SrCd2Br6·8H2O (space group No. 18); r2SCAN+rVV10 shifted to the HSE06 gap; RI (long-wavelength limit) 1.77; high-frequency dielectric constant ε∞ 3.13; n(589 nm) 1.80; Δn(λ → ∞) 0.005; double refraction for 589 nm light 0.005; Vd 32
Pr5Si3N9 (space group No. 64); r²SCAN; mean atomic volume 14 Å³ per atom [measured: volume = 13.71 Å³/atom (293 K, diffraction)]
Y2PtAl6 (space group P-3m1); r²SCAN; number of electrons in occupied 4d states per Y atom 2.3; occupied Y 4d band centre relative to EF -2.13 eV; number of electrons in occupied 5d states per Pt atom 9.0; occupied Pt 5d band centre relative to EF -4.13 eV; number of electrons in occupied 3p states per Al atom 2.2; occupied Al 3p band centre relative to EF -3.33 eV
Sr2IrGa (space group No. 160); r2SCAN+rVV10; DOS at EF with SOC 0.63 per eV per atom
ordered Sr0.5Ca0.5Pt (space group No. 187); r²SCAN; CIELAB lightness L* 61; colour parameter a* 12; colour coordinate b* -7; C* (CIELAB color) 14
RbKHI3 (space group Cmcm); r2SCAN+rVV10; number of electrons in occupied 5p states per I atom 5.5; occupied I 5p band center relative to the valence band maximum -0.95 eV
Mo2O5 (space group No. 59); r2SCAN+U+rVV10; mean atoms-in-molecules (AIM) basin volume for Mo 10.2 Å^3; mean atoms-in-molecules (AIM) basin volume for O 14.4 Å^3
Sc2HfFe (space group No. 63); r²SCAN; number of electrons in occupied 3d states per Sc atom 1.9; occupied Sc 3d band centre relative to EF -1.36 eV; number of electrons in occupied 5d states per Hf atom 3.2; occupied Hf 5d band centre relative to EF -1.49 eV; number of electrons in occupied 3d states per Fe atom 6.9; occupied Fe 3d band centre relative to EF -2.00 eV